{"compound": "CuPt-ordered In0.5Ga0.5Sb", "system": "(11-20) surface plane, 9.1 Å thick", "method": "WC", "computed band gap [eV]": 0.60, "experimental value": "bulk In0.5Ga0.5Sb (alloy, F-43m): band gap = 0.34 eV"}
{"compound": "lanthanum yttrium oxide", "space_group": "P3m1", "system": "(11-20) surface plane, 7.6 Å thick", "method": "HSE06@PBE", "computed band gap [eV]": 4.28}
{"compound": "ZrTiO4", "space_group": "P2/c", "method": "r2SCAN", "computed band gap [eV]": 3.17, "experimental value": "ZrTiO4 (alloy, Pbcn): band gap = 3.65 eV (diffuse reflectance at room temperature)"}
{"compound": "VPd3Ni2SiGe2", "space_group": "Pm", "method": "PBEsol", "computed band gap [eV]": 0.00}
{"compound": "ordered Sn0.5Ge0.5O2", "space_group": "I41md", "method": "HSE06", "computed band gap [eV]": 2.53}
{"compound": "NbV", "space_group": "Cmmm", "method": "PW91", "computed band gap [eV]": 0.00}
{"compound": "Ga2AlAs2Sb", "space_group": "Cm", "method": "HSE06", "computed band gap [eV]": 1.13}
{"compound": "Hf2Ti2NbN5", "space_group": "Imm2", "system": "(010) surface plane, 8.8 Å thick", "method": "PBEsol", "computed band gap [eV]": 0.00}
{"compound": "orthorhombic zinc silicon nitride", "system": "(100) surface plane, 13.1 Å thick", "method": "HSE06@PBE", "computed band gap [eV]": 3.54}
{"compound": "WC-type vanadium nitride", "system": "(11-20) surface plane, 6.8 Å thick", "method": "PBE", "computed band gap [eV]": 0.00, "experimental value": "bulk VN (NaCl type, Fm-3m): band gap = 0 eV (a metal, no gap)"}
{"compound": "MgZnO2", "space_group": "P4/mmm", "method": "PBE0", "computed band gap [eV]": 4.19, "experimental value": "MgZnO2 (alloy, P63mc): band gap = 4.5 eV (film)"}
{"compound": "RhCoNiAl3", "space_group": "Immm", "method": "PBEsol", "computed band gap [eV]": 0.00}
{"compound": "Rb4PdPtC4", "space_group": "C2/m", "method": "PBEsol", "computed band gap [eV]": 1.28}
{"compound": "cubic perovskite barium stannate", "method": "PBE0", "computed band gap [eV]": 2.80, "experimental value": "band gap = 2.99 eV (cubic perovskite, single crystal, 298 K, indirect, melt-grown, undoped, optical absorption)"}
{"compound": "B3N2P", "space_group": "Imm2", "method": "rSCAN", "computed band gap [eV]": 0.82}
{"compound": "4H-tin disulfide", "space_group": "P63mc", "system": "2D form, 1-layer", "method": "PBE0@PBE", "computed band gap [eV]": 3.09, "experimental value": "bulk SnS2 (4-layer polytype, P63mc): band gap = 2.22 eV (optical absorption)"}
{"compound": "PbSnO2", "space_group": "P4/nmm", "system": "2D form, 2L", "method": "rev-vdW-DF2", "computed band gap [eV]": 1.74}
{"compound": "MoPtS3Se", "space_group": "Pm", "system": "2D form, 3L", "method": "optB88-vdW", "computed band gap [eV]": 0.00}
{"compound": "InGaAl5PAs6", "space_group": "Cm", "method": "HSE06@PBE", "computed band gap [eV]": 1.85}
{"compound": "AlGa5P6", "space_group": "P31m", "method": "PBE", "computed band gap [eV]": 1.40}
{"compound": "ordered Hf0.25Ti0.5Zr0.25O2", "space_group": "P422", "method": "HSE06", "computed band gap [eV]": 4.64}
{"compound": "ordered ZrSTe0.5Se0.5", "system": "2D form", "method": "PW91", "remark": "doubtful: the gap is so narrow that the bands may be crossed or inverted", "computed band gap [eV]": 0.03}
{"compound": "trirutile magnesium tantalate", "system": "(100) surface plane, 9.5 Å thick", "method": "HSE06@PBE", "computed band gap [eV]": 5.08, "experimental value": "MgTa2O6 (P42/mnm): optical gap = 4.28 eV (at an unstated temperature, from the absorption edge in transmission, on a single crystal)"}
{"compound": "Hf2TaNbC4", "space_group": "P4/mmm", "method": "LDA", "computed band gap [eV]": 0.00}